Simulation summary

monoclinic Cu2SiS3 (Cc) by PBEsol => hole effective mass (harmonic mean over directions) 0.545 m₀
CsZnAs (P6$_{3}$/mmc, No. 194) by PBEsol => hole effective mass (harmonic mean over directions) 0.078 m₀, Voigt–Reuss–Hill shear modulus 22.34 GPa, E$_{VRH}$ 54.77 GPa, C$_{11}$ 86.04 GPa, C$_{12}$ 26.48 GPa, C$_{13}$ 9.05 GPa
La$_{4}$Se$_{3}$S$_{3}$ (Pm, No. 6), 1/1 superlattice by r2SCAN => hole effective mass (harmonic mean over directions) 0.861 m₀, median energy of optical transitions 5.447 eV
CsAgCdSe2 (I-4m2) by MS-PBEl (remark: doubtful) => hole effective mass (harmonic mean over directions) 0.624 m₀
Cs$_{2}$Tl$_{2}$NiPdSe$_{4}$ (Pmm2, No. 25), 1/1 superlattice by r²SCAN+rVV10 (remark: doubtful) => hole effective mass (harmonic mean over directions) 0.815 m₀
GaBiAl$_{2}$O$_{6}$ (R3, No. 146), 1/1 superlattice by LDA => hole effective mass (harmonic mean over directions) 1.669 m₀
Sn$_{4}$SSe$_{3}$ (Pm, No. 6) by r²SCAN+rVV10 => hole effective mass (harmonic mean over directions) 0.343 m₀
ZnSe (P42/mnm) by HSE06 => hole effective mass (harmonic mean over directions) 0.373 m₀; vs measured: ZnSe (zincblende, F-43m): hole mass = 0.6 m_e (300 K)
Bi$_{2}$TaNbO$_{8}$ (P$\bar{1}$, No. 2), 2/2 superlattice by PBEsol => hole effective mass (harmonic mean over directions) 0.881 m₀
SiGeS$_{4}$ (Pc, No. 7), 2/2 superlattice by PBEsol (remark: doubtful) => hole effective mass (harmonic mean over directions) 0.681 m₀
Ag$_{2}$Au$_{2}$SnGeO$_{4}$ (C2, No. 5), 1/1 superlattice by TASK (remark: doubtful) => hole effective mass (harmonic mean over directions) 0.474 m₀
Pb4SSeTe2 (R-3m) by PBEsol (remark: doubtful) => hole effective mass (harmonic mean over directions) 0.105 m₀
Cu2InAlS2TeSe (P1), 2 + 2 superlattice by r2SCAN => hole effective mass (harmonic mean over directions) 0.430 m₀
CaMgPb$_{2}$P$_{4}$ (I$\bar{4}$, No. 82), 1/1 superlattice by rSCAN => hole effective mass (harmonic mean over directions) 0.334 m₀
LaScAg$_{2}$Cd$_{2}$P$_{4}$ (P3m1, No. 156), 2/2 superlattice by r2SCAN => hole effective mass (harmonic mean over directions) 0.227 m₀
CaAsH (R3m, No. 160) by r2SCAN => hole effective mass (harmonic mean over directions) 0.277 m₀, Voigt–Reuss–Hill shear modulus 26.38 GPa, E$_{VRH}$ 65.54 GPa, C$_{11}$ 75.75 GPa, C$_{12}$ 30.41 GPa, C$_{13}$ 23.78 GPa
InP (P42/mnm) by SCAN+rVV10 => hole effective mass (harmonic mean over directions) 0.219 m₀; vs measured: InP (F-43m): hole mass = 0.6 m_e (300 K)
tetragonal BaTiO3 (P4mm) by r2SCAN (remark: doubtful) => hole effective mass (harmonic mean over directions) 1.232 m₀
wurtzite-derived Mg$_{2}$SbN$_{3}$ (Cmc2$_{1}$, No. 36) by PBEsol => hole effective mass (harmonic mean over directions) 0.457 m₀
wurtzite ZnS (P63mc) by WC => hole effective mass (harmonic mean over directions) 0.452 m₀, Voigt–Reuss–Hill shear modulus 32.85 GPa, E$_{VRH}$ 85.70 GPa, C$_{11}$ 115.2 GPa, C$_{12}$ 52.43 GPa, C$_{13}$ 45.23 GPa; vs measured: hole mass = 1.4 m_e (along c, top), shear modulus = 33.3 GPa (single crystal), Young's modulus = 87.3 GPa (single crystal), C11 = 131.2 GPa, C12 = 66.3 GPa, C13 = 50.9 GPa
MoWO$_{6}$ (P3, No. 143), 1/1 superlattice by LDA => hole effective mass (harmonic mean over directions) 8.085 m₀, Voigt–Reuss–Hill shear modulus 73.31 GPa, E$_{VRH}$ 180.3 GPa, highest Γ-point phonon frequency of the simulation cell 999.7 cm-1, polycrystalline Poisson's ratio ν (Hill average) 0.230, polycrystalline longitudinal sound velocity 5.545 km/s
InAl$_{2}$GaAsPSb$_{2}$ (P1, No. 1), 2/2 superlattice by r2SCAN => hole effective mass (harmonic mean over directions) 0.182 m₀
RbLaS2 (R-3m) by r2SCAN => hole effective mass (harmonic mean over directions) 0.833 m₀
dialuminum tritelluride (I4$_{1}$md, No. 109) by WC => hole effective mass (harmonic mean over directions) 0.369 m₀
CdZn$_{5}$S$_{6}$ (R3, No. 146) by GLLB-SC => hole effective mass (harmonic mean over directions) 0.499 m₀
Ag$_{2}$AlGaO$_{4}$ (R$\bar{3}$m, No. 166), 2/2 superlattice by PBEsol (remark: doubtful) => hole effective mass (harmonic mean over directions) 0.757 m₀
ZnCdTaN3 (Cm), 1 + 1 superlattice by HSE06 => hole effective mass (harmonic mean over directions) 1.243 m₀
KAgBr$_{2}$ (Pmmn, No. 59), 2/2 superlattice by LDA (remark: doubtful) => hole effective mass (harmonic mean over directions) 1.024 m₀
ScInN$_{2}$ (P$\bar{4}$2$_{1}$m, No. 113), 2/2 superlattice by PBEsol (remark: doubtful) => hole effective mass (harmonic mean over directions) 1.740 m₀
LiAgP$_{2}$ (Cc, No. 9) by r2SCAN (remark: doubtful: the gap is so narrow that the bands may be inverted) => hole effective mass (harmonic mean over directions) 0.409 m₀
Mg2Sn2SbPAs2 (P1), 1 + 1 superlattice by SCAN => hole effective mass (harmonic mean over directions) 0.171 m₀
Zn$_{2}$SSe (I$\bar{4}$2d, No. 122) by r2SCAN => hole effective mass (harmonic mean over directions) 0.342 m₀